* ordered PbSe0.25Te0.75 (space group P4/mmm, #123): MACE-MPA-0 (machine-learned potential) formation energy -0.45 eV per atom
* Mg2FeAs2O8 (space group P21/c): PBE+U formation energy -2.21 eV per atom
* Al2Ni (space group P-3m1, #164): DFT-r2SCAN (remark: doubtful: it includes the strain energy of another functional's geometry) formation energy -0.30 eV per atom
* LiCaP (space group P-62m, #189): DFT-PBEsol formation energy -1.07 eV per atom
* Mn2Ir3Pt3B2 (space group P4mm, #99): DFT-r2SCAN formation energy -0.24 eV per atom
* Sr2SnPbO6 (space group Pmm2, #25): DFT-PBEsol formation energy -1.99 eV per atom
* GeSi6C6Sn (space group R3m): DFT (LDA) (remark: doubtful: it includes the strain energy of another functional's geometry) formation energy 0.19 eV per atom
* Ga2Al2N3P (space group Pm, #6): DFT-PBEsol formation energy -0.71 eV per atom
* KNaGeAs2 (space group Ima2, #46): r2SCAN+D3(BJ) (remark: doubtful: it includes the strain energy of another functional's geometry) formation energy -0.43 eV per atom
* B4N3Sb (space group Pmm2, #25): DFT (LDA) formation energy 0.04 eV per atom
* CoPt3Si4 (space group Pm, #6): LAK (remark: doubtful: it includes the strain energy of another functional's geometry) formation energy -0.52 eV per atom
* ordered In0.5Ga0.25Al0.25As (space group R3m, #160): DFT-PBEsol formation energy -0.25 eV per atom
* In2PSb (space group R3m): PBE+D4 (remark: doubtful: it includes the strain energy of another functional's geometry) formation energy -0.05 eV per atom
* Mo2Rh3 (space group P-3m1, #164): DFT-r2SCAN formation energy 0.12 eV per atom
* KTaO3 (potassium metatantalate) (space group Pnma, #62): DFT (LDA) formation energy -2.88 eV per atom [measured: KTaO3 (perovskite, Pm-3m): formation enthalpy = -1408 kJ/mol (powder, calorimetry)]
* CrTaS4 (space group P-6m2, #187): rev-vdW-DF2 formation energy -0.96 eV per atom